r2SCAN meta-GGA gives Sr2MnWO6 (P2_1/c) a volume of 12.8 Å³/atom. In experiments on it, the volume is 12.92 Å³/atom (diffraction). r2SCAN+U gives Nb2VO4 (Pnnm) a shear modulus G of 121 GPa and a modulus of elasticity of 296 GPa. r2SCANh gives KTiOF3 (Ama2) a total magnetic moment per atom of 0.00 μB/atom. r2SCAN meta-GGA predicts that Ti5ON4 (P6_3/mmc) has a volume of 9.6 Å³/atom. r2SCAN+rVV10 gives AgCuHgGeSe4 (I-4) a shear modulus G of 17 GPa and a modulus of elasticity of 47 GPa. HSE06 hybrid DFT gives CsKPdC2 (C2/m) a calculated minimum direct energy gap of 2.40 eV. r2SCAN meta-GGA gives the (20-1) surface of Pb2In2S5 (C2/m) a surface energy σ of 0.24 J/m². r2SCAN meta-GGA predicts that V3O8 (Cmmm) (remark: the magnetic order is undecided) has a largest local moment of 0.26 μ_B, a magnetisation μ_0M of 0.09 T, a magnitude of the spin polarisation of the Fermi-level density of states of 93 % and an energy change from FM to the most stable non-FM ordering of 0.0 meV per magnetic atom. strained cells' levels (r2SCAN, without spin-orbit coupling) predicts that stannite Cu2HgSiTe4 (I-42m) (temperature: 600, bands: hse06, carriers: holes, doping: 19) has a valence-band deformation potential of 2.4 eV. r2SCAN meta-GGA predicts that 27R-SiC (R3m) has an ε_∞ of 6.62, a lowest zone-centre optical mode frequency of 103 cm-1, an ω_max(Γ) with LO–TO splitting of 978 cm-1 and an average frequency of the IR-active modes of 796 cm-1. Experimentally, SiC (phase not stated) has an electronic permittivity of 6.52 (300 K). strained cells' stresses (r2SCAN) predicts that SnTe (R3m) (temperature: 300, bands: hse06, carriers: holes, doping: 19) has a longitudinal elastic constant c_l (input to AMSET) of 58 GPa. at 0 K, the Pockels tensor gives α-NaVO3 a maximum clamped Pockels coefficient r^S of 0.00 pm/V, a maximum clamped electro-optic figure of merit n³r/ε (ε along the field) of 0.00 pm/V and a largest n³r at constant strain of 0.00 pm/V. r2SCAN+rVV10 predicts that zinc-blende CdTe (F-43m) (temperature: 300) has a maximum directional lattice thermal conductivity at 300 K from the Boltzmann transport equation with r2SCAN of 5.58 W/(m·K), a r2SCAN-BTE orientationally averaged lattice thermal conductivity at 300 K in the isotopically pure limit of 5.72 W/(m·K), a 4ph share of heat-carrying phonon scattering at T = 300 K in vdW-corrected r2SCAN of 35 %, a phonon MFP at 50% of cumulative κ_L at 300 K from the Boltzmann transport equation with r2SCAN of 158.0 nm, a lattice thermal conductivity along the a axis at 300 K from the Boltzmann transport equation with r2SCAN of 5.58 W/(m·K) and a r2SCAN lattice thermal conductivity κ_L in the b direction at 300 K from the phonon Boltzmann equation of 5.58 W/(m·K). Experiment gives it a thermal conductivity of 5.85 W/(m K) (sphalerite, 300 K). r2SCAN meta-GGA predicts that Fe2OsAl2Si3 (P-1) has a bulk elastic modulus of 192 GPa. r2SCAN meta-GGA predicts that In3Se4 (R-3m) (spin-orbit: if heavy) has a 300 K resistivity of 8-nm-wide square nanowires from r2SCAN, corrected for spin-orbit interaction where applicable of 93.4 micro-ohm cm. r2SCAN+rVV10 predicts that BSCl (P63mc) has a formation energy of -0.74 eV per atom.